First-principles data

Na2Ti6O13 in C2/m, No. 12 by HSEsol => volume 11.9 Å³ per atom; vs measured: volume 12.20 Å³/atom (diffraction)
C15 YFe2 in Fd-3m, No. 227 by MACE-MPA-0 (a learned potential that was trained on PBE), at its own relaxed structure and not DFT's => formation energy from the elements -0.07 eV/atom
Sr2YTaO6 in P21/c by PBE+D3 => volume 14.1 Å³ per atom; vs measured: volume 14.04 Å³/atom (293 K, diffraction)
ZrIrSn in P-62c, No. 190 by PBEsol => formation energy from the elements -0.78 eV/atom
rock-salt RbH by r²SCAN => formation energy from the elements -0.25 eV/atom; vs measured: formation enthalpy -54 kJ/mol, or -0.28 eV/atom
Bi3(TeO6)(BO3) in P63 by PBE => lattice parameter along the a axis 8.971 angstrom, lattice parameter c 5.877 angstrom; vs measured: a = 8.751, c = 5.898 Å (293 K, diffraction)
In2BP3O12 in P6_3/m, No. 176 by PBE => volume 13.2 Å³ per atom; vs measured: volume 12.42 Å³/atom (293 K, diffraction)
beta-brass (CuZn) in Pm-3m, No. 221 by revPBE => lattice parameter along the a axis 2.991 angstrom; vs measured: a = 2.94 Å (β-brass, CsCl type, 298 K)
α-Sc by revTPSS => total magnetic moment per atom 0.00 Bohr magnetons per atom
RhAs3 in Im-3 by rVV10 => lattice parameter along the a axis 8.668 angstrom; vs measured: a = 8.443 Å (skutterudite, 298 K)
Li2In2SiS6 in Cc, No. 9, single point on the r2SCAN geometry by G₀W₀@r²SCAN => calculated band gap 3.92 eV; vs measured: band gap 3.61 eV
monoclinic Ga2S3 in Cc, No. 9 by HSEsol (remark: the highest of several in any direction) => zone-centre longitudinal optic mode frequency 443 cm-1; vs measured: Ga2S3 (γ, F-43m): zone-centre LO phonon 10.8 THz (298 K, infrared reflectivity)
Pb7Bi4Se13 in C2/m, No. 12 by HSE06 => lattice parameter along the a axis 14.145 angstrom, lattice parameter b 4.240 angstrom, lattice parameter c 23.890 angstrom, crystallographic angle β 96.75 °; vs measured: a = 13.991, b = 4.262, c = 23.432 Å (300 K, on the paper's own axes)
SrTa2O6 in Pnma, No. 62, single point on the r2SCAN geometry by r²SCANh => calculated smallest direct band-gap energy Eg,dir 4.66 eV; vs measured: band gap 4.4 eV (orthorhombic)
Cs2NaBiCl6 in Fm-3m, on the r2SCAN+rVV10 structure by DD-RSH-CAM with spin-orbit coupling => calculated band gap 5.30 eV; vs measured: optical gap 3.42 eV (UV-vis absorption)
weissbergite (TlSbS2), using the r2SCAN-rVV10 relaxed structure by QSGW with the vertex => calculated band gap 2.28 eV; vs measured: band gap 1.56 eV (300 K, indirect, reflectivity)
SrBi2Nb2O9 in Cmc21 by rVV10 (remark: without LO-TO splitting) => maximum zone-center phonon frequency (no LO-TO splitting) 839 cm-1
NiSO4·H2O in C2/c, No. 15 by PBE0 => calculated band gap 6.41 eV
rock-salt PbTe in Fm-3m, No. 225 by LAK (remark: negative for an imaginary frequency, so the structure is unstable in this method; without LO-TO splitting) => maximum zone-center phonon frequency (no LO-TO splitting) -56 cm-1; vs measured: highest zone-centre phonon 25.81 cm⁻¹ (rocksalt, single crystal, 100 K, inelastic neutron scattering)
BaFeSi4O10 in P4/ncc by MS2, Reuss's bound, as under hydrostatic pressure => bulk modulus 82 GPa; vs measured: bulk modulus 62 GPa (gillespite I (tetragonal), single crystal, isothermal, static compression)
rock-salt KCl in Fm-3m by HSEsol => bulk modulus 19 GPa; vs measured: bulk modulus 18.1 GPa (295 K, Voigt-Reuss-Hill average of measured elastic constants)
defect chalcopyrite ZnIn2Te4 by PBEsol => formation energy from the elements -0.32 eV/atom
bcc Mo by HSEsol => rigidity modulus μ of the isotropic aggregate 148 GPa, Young's modulus (isotropic average) 382 GPa, isotropic Poisson ratio ν 0.290, elastic stiffness constant C11 564 GPa, elastic stiffness constant C12 172 GPa, elastic stiffness constant C13 172 GPa; vs measured: shear modulus 125 GPa (bcc, polycrystal), Young's modulus 330 GPa (annealed), Poisson's ratio 0.32 (bcc, 298 K), C11 460 GPa (single crystal, 293 K, ultrasonic), C12 176 GPa (bcc, single crystal, 298 K)
spinel CdCr2S4 by r²SCAN => E_coh 3.84 eV/atom
Bi2ZnB2O7 in Pba2 by r²SCAN => calculated band gap 2.96 eV; vs measured: Bi2ZnB2O7 (phase not stated): band gap 3.03 eV
L12 TiRh3 by HSEsol => formation energy from the elements -0.80 eV/atom
orthorhombic SiP in Cmc2_1, No. 36, using the r2SCAN-rVV10 relaxed structure by CAM-B3LYP => calculated band gap 4.58 eV; vs measured: band gap 1.71 eV
CsTa3O6(SeO3)2 in P-3m1, No. 164 by revTPSS => formation energy from the elements -2.11 eV/atom
TbVO4 in I41/amd by r²SCAN+D3 => elastic stiffness constant C33 333 GPa, elastic stiffness constant C44 49.1 GPa, elastic stiffness constant C66 16.1 GPa; vs measured: C66 13.1 GPa
Tl3VS4 in I-43m, No. 217 by r²SCAN+D4 => volume 26.8 Å³ per atom; vs measured: volume 26.41 Å³/atom (diffraction)
Cr3Si-type V3Ge, single point on the r2SCAN geometry by RPA => bulk modulus 181 GPa; vs measured: bulk modulus 168 GPa
RbBa2P5O15 in Pc, No. 7, single point on the r2SCAN geometry by GLLB-SC => calculated band gap 9.52 eV